Calculated properties

## TiCl2 (P-3m1)
LDA+U results
density of states N(E) averaged over approximately E_F ± 0.2 eV: 0.619 states/eV per atom
average Fermi velocity: 2.828 10⁵ m/s
largest local magnetic moment (spin contribution): 0.000 Bohr magnetons

## TlBiSe2 (#166), under biaxial strain of +1% in the (0001) plane
GGA-PBEsol results
lowest Γ-point phonon frequency excluding acoustic modes (imaginary reported as negative): 46.05 cm⁻¹

## ZnIn2Se4 (#39)
HSE06@PBE results
computed VBM–CBM gap: 1.75 eV
experimental value: ZnIn2Se4 (I-4): band gap 1.82 eV

## TiNiSi2 (P4/mmm), +1% uniaxial strain along [001]
MACE-MPA-0 (machine-learned potential) results
volume per atom: 12.6 Å³/atom